DFT results

formula  symmetry  case  theory  result  lab value
Cs4Sr4AsPBi2  I4mm  -  DD-PBE0  calculated band gap 1.73 eV  -
Mg9InSi2  P4/mmm  -  SevenNet-0 (machine-learned potential)  min. optical phonon freq. at Γ (imag. as negative) 47.71 cm^-1  -
CuBiS2  Pnma  -2.4% uniaxial strain along [001]  r²SCAN  average volume per atom 21.8 Å³/atom  unstrained CuBiS2 (Pnma): volume 21.85 Å³/atom (diffraction)
Sn3SSe5  R3, rhombohedral  under +1.2% shear between [1-100] and [11-20]  r²SCAN+D3(BJ)  average nearest-neighbor distance 2.650 Å; shortest Se–neighbor distance in the first coordination shell 2.685 Å; longest Se–X distance (X = first-shell neighbor) 2.723 Å  -